First-principles data

| formula | space group | system | lab value | functional | computed electronic band gap [eV] |
|---|---|---|---|---|---|
| BeZnSeTe | P3m1 | -1.5% biaxial strain in the (0001) plane | - | HSE06+D3(BJ) | 2.47 |
| zinc-blende ZnS | F-43m | - | band gap 3.54 eV (β, 300 K) | HSE06@PBE | 3.43 |
| fluorite-type strontium fluoride | - | at 10 GPa | - | HSE06+D3(BJ) | 9.81 |
| Sr<sub>2</sub>AsI | R-3m | - | - | DFT-LDA | 1.18 |
| In2AlSb3 | P3m1 | - | - | PBE0 | 1.41 |
| rorisite (CaFCl) | - | -3% biaxial strain in the (001) plane | - | r²SCAN | 6.22 |
| AlBP<sub>2</sub> | P-4m2 | at 5 GPa | - | HSEsol | 1.09 |
| ordered Si<sub>0.5</sub>Sn<sub>0.5</sub> | P6<sub>3</sub>mc | +2.25% biaxial strain in the (0001) plane, other dimensions held | - | AM05 | 0.00 |
| calcium carbide-I | - | +1.5% uniaxial strain along [110] | - | PBE0@PBE | 3.40 |
| zinc-blende cadmium selenide | - | -0.8% biaxial strain in the (001) plane | unstrained CdSe (zincblende, F-43m): band gap 1.7 eV (300 K) | vdW-DF-cx | 0.46 |
| ordered In<sub>0.5</sub>Ga<sub>0.5</sub>N | R-3m | - | In0.5Ga0.5N (alloy, wurtzite, P63mc): band gap 1.75 eV (film, 295 K, optical absorption) | HSE | 1.73 |
| zinc-blende lithium iodide | F-43m | - | LiI (Fm-3m): optical gap 5.94 eV (lowest exciton peak) | GW (G0W0 from PBE) | 6.38 |